Calculated properties

LaZn4 (No. 63), (110) face, t_film = 15.9 Å
functional: HISS
calculated band gap: 0.00 eV

Pb8Mg2TeS5Se4 (No. 38)
functional: HSE06
calculated band gap: 1.05 eV

Y3MnAl3SiGe (P-6)
functional: HSE06
calculated band gap: 0.00 eV

La6PtMg2 (No. 189)
functional: PBEsol
calculated band gap: 0.00 eV

HfAu5 (No. 12), (100) face, t_film = 4.4 Å
functional: HSE12s
calculated band gap: 0.00 eV

UB12 (No. 225), (001) face, t_film = 11.1 Å
functional: HISS
calculated band gap: 0.00 eV
experiment: bulk UB12 (Fm-3m): band gap 0 eV (a metal, no gap)

Pd3In2As (No. 36), (100) face, t_film = 5.8 Å
functional: HSE06
calculated band gap: 0.00 eV

Ag2Cu7 (No. 12), (100) face, t_film = 20.8 Å
functional: HSE06
calculated band gap: 0.00 eV

Cs4H3Br (No. 47)
functional: HSE06
calculated band gap: 3.52 eV

Heusler ZrNi2Ga (No. 225), (110) face, t_film = 6.4 Å
functional: r²SCAN+SOC
calculated band gap: 0.00 eV
experiment: bulk ZrNi2Ga (L2_1 Heusler, Fm-3m): band gap 0 eV (a metal, no gap)

TaAl6 (No. 139)
functional: HSE06
calculated band gap: 0.00 eV

SnGeSSe (No. 11), freestanding sheet, 1 ML
functional: HSE06@PBE
calculated band gap: 1.39 eV

CsPtF6, (11-20) film, about 8 Å thick (on the ordered crystal's own axes)
functional: HSE06
calculated band gap: 0.00 eV

HfZrCS (No. 160), (11-20) face, t_film = 10.1 Å
functional: HSE06
calculated band gap: 0.00 eV

YPt2Ge (Pnma)
functional: BLYP
calculated band gap: 0.00 eV

Sc4PdAg3 (No. 123)
functional: HSE03
calculated band gap: 0.00 eV

Li2CdSiSeS2Te (No. 1)
functional: HSE06
calculated band gap: 2.71 eV

Ta6WMo5 (No. 71), (001) face, t_film = 20.3 Å
functional: rev-vdW-DF2
calculated band gap: 0.00 eV

Au2Cu2SnSb (No. 107), (100) face, t_film = 6.2 Å
functional: r2SCAN
calculated band gap: 0.00 eV

Mg4Zr4Pd3Pt5 (Cm)
functional: HSE06
calculated band gap: 0.00 eV

cubic double perovskite Cs2KInCl6, (110) face, t_film = 15.4 Å
functional: HSEsol+SOC
calculated band gap: 4.75 eV

SrTl3 (Pm-3m)
functional: PBEsol
calculated band gap: 0.00 eV

Au2Ag7 (No. 189), (10-10) face, t_film = 13.7 Å
functional: HSE06
calculated band gap: 0.00 eV

HfPt2S2Se4 (No. 12)
functional: HISS+SOC
calculated band gap: 1.58 eV

PtBiAs (P213)
functional: sX-LDA
calculated band gap: 0.00 eV

CsAuH3 (No. 139), (100) face, t_film = 9.3 Å
functional: HSEsol
calculated band gap: 4.02 eV

HfCoAl2, (001) film, about 13 Å thick (on the ordered crystal's own axes), with Sn for the outermost Al
functional: LDA
calculated band gap: 0.00 eV

SrScSn (P4/nmm), (100) surface, 11.9 Å film
functional: HSE06
calculated band gap: 0.00 eV

SrCaGe (No. 189)
functional: HSE03+SOC
remark: doubtful: the gap is so narrow that the bands may be crossed or inverted
calculated band gap: 0.11 eV

NbCoCuIn (No. 216)
functional: HSE06
calculated band gap: 0.33 eV

Sc4ZrAg5 (No. 123), (110) face, t_film = 7.1 Å
functional: HSE06
calculated band gap: 0.00 eV

BaSr4O5 (No. 12)
functional: PBEsol
calculated band gap: 2.84 eV